First-principles data

rev-vdW-DF2 run on GeSe (space group P6₃/mmc) finished: computed energy gap = 0.00 eV; vs experiment: GeSe (Pnma): band gap 1.0 eV (single crystal, optical absorption)
PET-MAD-S 1.6 (machine-learned potential) run on TeMoSe6 (space group P4/mmm) (remark: without LO-TO splitting) finished: highest Γ-point phonon frequency = 225 cm-1
DFT (r2SCAN) run on FeOF (space group Pmn21), -3.6% biaxial strain in the (001) plane finished: volume per atom = 10.6 Å3/atom
SCAN run on SnTi₂ (space group P6₃/mmc) (remark: doubtful) finished: D(E) averaged from about 0.2 eV below to about 0.2 eV above EF = 0.442 states/eV per atom
DFT (PBEsol) run on cubic AlLaO₃ (space group Pm-3m), +1.6% biaxial strain in the (001) plane finished: strain energy = 6.217 meV/atom, average in-plane stress (σxx + σyy)/2 (tensile > 0) = 5.914 GPa
DFT (PBEsol) run on Bi2SSeTe, sheet, +1.5% biaxial strain in its plane finished: minimum optical phonon frequency ω_min at the Γ point (imaginary modes negative) = 42.13 cm-1
DFT-LDA run on BaCsI₃ (space group Pm-3m) finished: electron band mass = 0.34 mₑ
GW (G₀W₀@PBE) run on WMoO6 (space group Pmm2), +1.5% uniaxial strain along [001] finished: computed direct gap Eg,dir = 1.438 eV